Calculations on Sb2Se3 in C2/m with PBE+D3(BJ) yield a cell volume per atom of 26.1 Å³/atom. Experimentally, Sb2Se3 (Pnma) has a volume of 27.09 Å³/atom (diffraction).
With GW (G0W0@PBE), we obtain for t-ZrO2 a computed energy gap of 5.58 eV. Experiment gives it a band gap of 5.8 eV (tetragonal).
With vdW-DF-cx, we obtain for FeTaP2I2 in P-6m2 a computed energy gap of 0.00 eV.
With DFT-PBEsol, we obtain for Sr3HfTi2O9 in Cmmm, #65 (+2% biaxial strain in the (001) plane, other dimensions held) an average distance from each atom to its closest neighbor of 2.128 Å, a distance from oxygen to the closest atom in its first coordination shell of 1.958 Å and a longest O bond length in the first coordination shell of 2.086 Å.